Calculated properties

W6MoN7 (Cm), +1% uniaxial strain along [010]
functional: GGA-PBE
average volume per atom: 10 Å3/atom

NaO (P63/mmc)
functional: AM05
ΔE relative to P-62m: 625.4 meV atom⁻¹

Ru2Co3Ni3 (P-4m2)
functional: GGA-PBE
DOS within ~0.2 eV of E_F: 1.299 states/eV per atom
DOS spin polarization near E_F: -17.68 %
largest atomic spin magnetic moment: 1.694 Bohr magnetons

CeNi4Al (Cmmm)
functional: GGA-PBE
remark: doubtful
DOS within ~0.2 eV of E_F: 1.082 states/eV per atom

Mg3Cd3Zn2O8 (Pmm2), +1.5% biaxial strain in the (001) plane
functional: r²SCAN
average electron effective mass: 0.23 m0

Hf5C5O2 (C2/m)
functional: GGA-PBE
mass per unit volume: 11.13 g/cm³
average nearest-neighbor distance ⟨d_NN⟩: 1.947 Å
cell length a: 10.97 Å
cell length b: 3.283 Å
cell parameter along the c axis: 8.969 Å
cell angle beta (conventional cell): 114.5 °

half-Heusler MnAuSb
functional: r²SCAN
remark: not the ground state
average volume per atom: 22 Å3/atom
expt.: volume = 21.58 Å³/atom (diffraction)

Ga2Al2SnO8 (C2/m)
functional: GGA-PBEsol
Hill shear modulus: 74.59 GPa
isotropic Young's modulus in the Voigt–Reuss–Hill (VRH) scheme: 194.1 GPa
Poisson's ratio from the Hill-averaged bulk and shear moduli: 0.301
longitudinal wave velocity of the polycrystalline aggregate: 7.234 km/s
shear sound speed (polycrystalline): 3.857 km/s